When Sn3Si5 (R3m) (at 8 GPa) is calculated with MS1, the volume is 23.2 Å3/atom.
When Cu₂Si (Immm) is calculated with DFT (LDA), the electronic DOS in a window of about ±0.2 eV centered on the Fermi energy is 0.259 states/eV per atom and the Fermi velocity averaged over the Fermi surface is 8.598 10⁵ m/s.
We ran DFT (r2SCAN) on ZrBaN₂ (P4/nmm) (under 4 GPa pressure) and found that its lowest zone-center optical phonon frequency (negative if imaginary) is 84.29 cm-1, its average high-frequency dielectric constant is 6.867 and its direction-averaged n(0) is 2.621.
We ran r2SCAN+D3(BJ) on Zn₂RuZr₂ (I4/mmm) and found that its electronic DOS in a window of about ±0.2 eV centered on the Fermi energy is 0.662 states/eV per atom.
We ran SOGGA on B1 ScN and found that its calculated VBM–CBM gap is 0.00 eV. When it is measured, the band gap is 0.9 eV.
When cubic HfO₂ is calculated with HSE06+BSE, the 589 nm refractive index with excitonic contributions included is 2.355. As measured, HfO2 (phase not stated) has a refractive index of 2.08 (at 480 nm).
When gamma-Si₃N₄ is calculated with r2SCAN+D3(BJ) (remark: without LO-TO splitting), the highest phonon wavenumber at q = 0 (without LO–TO splitting) is 994 cm-1. In experiments on Si3N4 (beta, P63/m), the highest zone-centre phonon is 1045 cm⁻¹ (ceramic, 300 K, micro-Raman).
We ran DFT (PBEsol) on RaLi₄Sb₂ (R3̄m) (+0.5% isotropic strain within the (0001) plane) and found that its strain energy Es is 0.308 meV/atom and its average in-plane stress (tensile positive) is 0.391 GPa.
When Cu2Au2Ag (C2/c) is calculated with DFT (r2SCAN), the electronic DOS in a window of about ±0.2 eV centered on the Fermi energy is 0.258 states/eV per atom.
We ran hybrid DFT (HSE06) on PtK₂Se₂ (Immm) (strained +2.25% in shear between [100] and [010]) and found that its calculated VBM–CBM gap is 1.99 eV.
When Co₄LuYGe₄ (Cmmm) is calculated with DFT (LDA), the volume is 14.7 Å3/atom.
We ran hybrid DFT (HSE06) on ScGaAl2N4 (Cmmm) (+0.75% uniaxial strain along [100]) and found that its volume is 9.4 Å3/atom.
When MgSr₄S₅ (I4/mmm) is calculated with rSCAN, the directionally averaged hole effective mass (harmonic mean) is 0.680 m_e.
When GaIn₃P₃Sb (Pmm2) is calculated with DFT (r2SCAN), the volume is 26.3 Å3/atom.
When W₂NbTiN₄ (Pmm2) is calculated with DFT (LDA) (remark: doubtful: it includes the strain energy of another functional's geometry), the formation energy per atom is -1.46 eV atom⁻¹.
When LaTeO (I4/mmm) is calculated with DFT (r2SCAN) (remark: without LO-TO splitting), the highest phonon wavenumber at q = 0 (without LO–TO splitting) is 395 cm-1.
When AlGa₂In (Pmmm) is calculated with DFT (r2SCAN), the volume is 19.7 Å3/atom.
When Cd₂Li₂PSb (R3m) is calculated with SevenNet-l3i5 (machine-learned potential), the formation energy per atom is -0.40 eV atom⁻¹.
We ran DFT (r2SCAN) on HfSe₂ (Pnma) and found that its calculated direct gap Eg,dir is 0.660 eV. As measured, HfSe2 (1T, P-3m1) has a smallest direct gap of 2.02 eV (reflectivity).
When KSnS3 (P-1) is calculated with DFT (r2SCAN), the electron effective mass is 0.71 m_e.
We ran PET-MAD-S 1.6 (machine-learned potential) on CaAg2SnSe4 (I-4) (remark: without LO-TO splitting) and found that its highest phonon wavenumber at q = 0 (without LO–TO splitting) is 225 cm-1.
We ran DFT (r2SCAN) on PbSiGe₂ (C2/m) (under uniaxial strain of +3% in the [010] direction) and found that its volume is 26.5 Å3/atom.
We ran hybrid DFT (HSE06) on NiPdCl₆ (R3̄) (remark: not the ground state) and found that its max. atomic spin moment ms is 1.618 Bohr magnetons.
We ran PET-OMAD-S (machine-learned potential) on CoMo₂B₂ (Immm) (+1% isotropic strain within the (001) plane) and found that its volume is 10.1 Å3/atom.